{"compound": "TiNi6Ge", "space_group": "P4/mmm", "method": "DFT-r2SCAN", "volume [Å³/atom]": 11.2}
{"compound": "TiTe", "space_group": "P4/nmm", "method": "DFT-r2SCAN", "volume [Å³/atom]": 30.6, "measured": "TiTe (P63/mmc): volume = 20.34 Å³/atom (diffraction)"}
{"compound": "Ra₂CrVO₆", "space_group": "Fm3̄m", "method": "r²SCAN+U", "volume [Å³/atom]": 12.8}
{"compound": "CuTaS₂", "space_group": "P6₃mc", "method": "r²SCAN+rVV10", "volume [Å³/atom]": 16.0}
{"compound": "Mn₂Ni₄AlGe", "space_group": "P4/mmm", "method": "DFT-r2SCAN", "volume [Å³/atom]": 12.0}
{"compound": "AgF3", "space_group": "C2/c", "system": "no spin", "method": "DFT-r2SCAN", "volume [Å³/atom]": 14.3}
{"compound": "BaRuSn₄", "space_group": "I4/mcm", "method": "DFT-r2SCAN", "volume [Å³/atom]": 28.6}
{"compound": "NiSi(BO3)2", "space_group": "R-3", "method": "r²SCAN+U", "volume [Å³/atom]": 8.1}
{"compound": "magnesium hafnate (MgHfO₃)", "space_group": "R3̄", "method": "DFT-HSE06", "volume [Å³/atom]": 11.5}
{"compound": "Au2In3Sb", "space_group": "I-42d", "method": "DFT-r2SCAN", "volume [Å³/atom]": 24.4}
{"compound": "Mn₂VO₃(PO₄)", "space_group": "Cm", "method": "r²SCAN+U", "volume [Å³/atom]": 12.1}
{"compound": "RbRhOF4", "space_group": "C2/m", "method": "r²SCAN+rVV10", "volume [Å³/atom]": 14.2}
{"compound": "CuMn₄Cr₃F₂₀", "space_group": "P1̄", "method": "r²SCAN+U", "volume [Å³/atom]": 12.7}
{"compound": "Y3RhTe4", "space_group": "I-42d", "method": "r²SCAN+rVV10", "volume [Å³/atom]": 26.4}
{"compound": "scandium oxyiodide (ScOI)", "space_group": "Pmmn", "method": "HSE06+D3", "volume [Å³/atom]": 22.0}
{"compound": "BaScS₂Cl", "space_group": "Pnma", "method": "r²SCAN+rVV10", "volume [Å³/atom]": 24.2}
{"compound": "Ca₃Au₂In", "space_group": "Cmmm", "method": "DFT-r2SCAN", "volume [Å³/atom]": 25.0}
{"compound": "Cs₂MnPdF₆", "space_group": "Fm3̄m", "method": "DFT-r2SCAN", "volume [Å³/atom]": 16.6}
{"compound": "ReIr₂Ge₅As₂", "space_group": "I4mm", "method": "DFT-r2SCAN", "volume [Å³/atom]": 16.6}
{"compound": "TlHgF₃", "space_group": "Pm3̄m", "method": "DFT-PBE", "volume [Å³/atom]": 19.6}
{"compound": "CsKMn₃S₄", "space_group": "C2/m", "method": "DFT-r2SCAN", "volume [Å³/atom]": 25.1}
{"compound": "orthorhombic chromium vanadate", "method": "r²SCAN+U", "volume [Å³/atom]": 11.5, "measured": "volume = 11.38 Å³/atom (diffraction)"}
{"compound": "Y₂RuAl₃", "space_group": "R3̄m", "method": "DFT-r2SCAN", "volume [Å³/atom]": 19.1}
{"compound": "antiperovskite Mn₃ZnN", "space_group": "Pm3̄m", "method": "DFT-r2SCAN", "volume [Å³/atom]": 12.3, "measured": "volume = 11.88 Å³/atom (diffraction)"}